Simulation summary

Substitutional Bi on the Sn site in SnSbAs2 (R3m) (1 out of 7) was studied in r²SCAN+rVV10, where its unit-cell edge length a equals 3.944 angstrom, its c-axis lattice parameter equals 23.50 angstrom, its average nearest-neighbor distance at the 3-coordinate dopant site equals 2.744 angstrom and its ΔV_atom/V_atom equals 2.610 %.
Within DFT-r2SCAN, substitutional Ti on the W site in WRh3 (P63/mmc) (1 out of 6) is found to have a unit-cell edge length a of 5.459 angstrom, a c-axis lattice parameter of 4.344 angstrom, an average nearest-neighbor distance at the 12-coordinate dopant site of 2.718 angstrom and a ΔV_atom/V_atom of -0.155 %.
Substitutional Si on the Al site in Ga3AlSe3S (P63mc) (1 out of 6) was studied in r²SCAN+D3(BJ), where its unit-cell edge length a equals 3.702 angstrom, its c-axis lattice parameter equals 31.87 angstrom, its average nearest-neighbor distance at the 4-coordinate dopant site equals 2.396 angstrom and its ΔV_atom/V_atom equals -0.712 %.
As substituting for O (site 1 of 3) in LaB3O6 (C2/c) (1 in 36) was studied in DFT-HSE06, where its unit-cell edge length a equals 10.33 angstrom, its lattice constant b equals 8.190 angstrom, its c-axis lattice parameter equals 6.845 angstrom, its average nearest-neighbor distance at the 2-coordinate dopant site equals 2.030 angstrom and its ΔV_atom/V_atom equals 5.138 %.
Within DFT-r2SCAN, substitutional Ba on the Ti site in osbornite (TiN) (1 out of 27) is found to have a unit-cell edge length a of 4.290 angstrom, an average nearest-neighbor distance at the 6-coordinate dopant site of 2.409 angstrom and a ΔV_atom/V_atom of 4.124 %.
Within r²SCAN+rVV10, substitutional P on the S site (site 2 of 2) in Mo2STe3 (P3m1) (1 out of 6) is found to have a unit-cell edge length a of 3.453 angstrom, a c-axis lattice parameter of 27.28 angstrom, an average nearest-neighbor distance at the 3-coordinate dopant site of 2.432 angstrom and a ΔV_atom/V_atom of -0.099 %.
Within DFT-r2SCAN, Ga5AlAs6 (P31m) is found to have a unit-cell edge length a of 6.921 angstrom and a c-axis lattice parameter of 6.588 angstrom.
Within DFT-r2SCAN, pyrite-type PdN2 (remark: doubtful) is found to have a unit-cell edge length a of 5.025 angstrom.
Within DFT-r2SCAN, GaBiTe2 (R-3m) is found to have a unit-cell edge length a of 4.462 angstrom and a c-axis lattice parameter of 22.00 angstrom.
Within DFT-r2SCAN, substitutional Al on the Ge site in Ti3Ir2Ge3 (P-62m) (1 out of 9) is found to have a unit-cell edge length a of 7.041 angstrom, a c-axis lattice parameter of 2.927 angstrom, an average nearest-neighbor distance at the 10-coordinate dopant site of 2.793 angstrom and a ΔV_atom/V_atom of -0.340 %.
Within DFT-PBEsol, Fe2AgS3 (P21/c) (remark: doubtful) is found to have a unit-cell edge length a of 6.239 angstrom, a lattice constant b of 6.164 angstrom, a c-axis lattice parameter of 12.06 angstrom, a density of 5.158 g/cc, an average nearest-neighbor distance ⟨d_NN⟩ of 2.173 angstrom and an angle between the a and c axes of the conventional cell of 118.8 deg. Experiment gives Fe2AgS3 (argentopyrite, Pmmn) a density of 4.25 g/cm³ (directly measured).
Substitutional Ag on the Cu site (next to 4 Cu, 4 Mg and 4 Pd) in Mg2Pd3Cu3 (Pmmm) (1 out of 12) was studied in DFT-r2SCAN, where its unit-cell edge length a equals 3.926 angstrom, its lattice constant b equals 4.022 angstrom, its c-axis lattice parameter equals 7.144 angstrom, its average nearest-neighbor distance at the 12-coordinate dopant site equals 2.764 angstrom and its ΔV_atom/V_atom equals 1.190 %.
Within DFT-r2SCAN, MgV4O10 (Amm2) is found to have a unit-cell edge length a of 11.18 angstrom, a lattice constant b of 3.601 angstrom and a c-axis lattice parameter of 10.02 angstrom.
Within DFT-r2SCAN, substitutional As on the N site (site 2 of 4) in Ga5Al3N4P4 (R3m) (1 out of 12) is found to have a unit-cell edge length a of 3.549 angstrom, a c-axis lattice parameter of 69.90 angstrom, an average nearest-neighbor distance at the 4-coordinate dopant site of 2.433 angstrom and a ΔV_atom/V_atom of 2.871 %.
Within DFT-PBEsol, Ba2OFAt (C2/m) is found to have a unit-cell edge length a of 14.18 angstrom, a lattice constant b of 4.338 angstrom and a c-axis lattice parameter of 10.71 angstrom.
Within DFT-PBEsol, In substituting for Si (4-fold site) in La2AuCu4Si3 (C222) (1 in 9) is found to have a unit-cell edge length a of 5.926 angstrom, a lattice constant b of 5.926 angstrom, a c-axis lattice parameter of 9.951 angstrom, an average nearest-neighbor distance at the 4-coordinate dopant site of 2.689 angstrom and a ΔV_atom/V_atom of 1.722 %.
Within r²SCAN+D3(BJ), substitutional vanadium on the Ti site in HfTiSe4 (P2/m) (1 out of 4) is found to have a unit-cell edge length a of 6.084 angstrom, a lattice constant b of 3.643 angstrom, a c-axis lattice parameter of 6.303 angstrom, an average nearest-neighbor distance at the 6-coordinate dopant site of 2.570 angstrom and a ΔV_atom/V_atom of -1.102 %.
Substitutional Mn on the Ru site in ScHfRuNi (F-43m) (1 out of 8) was studied in DFT-r2SCAN, where its unit-cell edge length a equals 6.361 angstrom, its average nearest-neighbor distance at the 8-coordinate dopant site equals 2.722 angstrom and its ΔV_atom/V_atom equals -0.589 %.
Within DFT-PBEsol, Ru2CoAl3 (P4/mmm) is found to have a unit-cell edge length a of 2.934 angstrom, a c-axis lattice parameter of 8.784 angstrom, a density of 7.511 g/cc, an average nearest-neighbor distance ⟨d_NN⟩ of 2.528 angstrom and a minimum interatomic distance of 2.502 angstrom.
Within DFT-PBEsol, Er substituting for Ca in Ca2Ta2O7 (Fd-3m) (1 in 8) is found to have a unit-cell edge length a of 10.40 angstrom, an average nearest-neighbor distance at the 2-coordinate dopant site of 2.229 angstrom and a ΔV_atom/V_atom of -0.151 %.
Within DFT-r2SCAN, Ag2MnAlS4 (I-4) is found to have a unit-cell edge length a of 5.646 angstrom and a c-axis lattice parameter of 10.80 angstrom.
Within DFT-r2SCAN, W3Ag (Pm-3m) is found to have a unit-cell edge length a of 3.989 angstrom.
Within DFT-r2SCAN, Mg7Y3Ru (P63/mmc) is found to have a unit-cell edge length a of 10.20 angstrom and a c-axis lattice parameter of 6.056 angstrom.
Ca2CuO2Cl2 (I4/mmm) was studied in DFT-r2SCAN, where its unit-cell edge length a equals 3.838 angstrom, its c-axis lattice parameter equals 15.30 angstrom, its density equals 3.632 g/cc, its average nearest-neighbor distance ⟨d_NN⟩ equals 2.320 angstrom and its minimum interatomic distance equals 1.919 angstrom. As measured, it has a = 3.866, c = 14.975 Å (diffraction).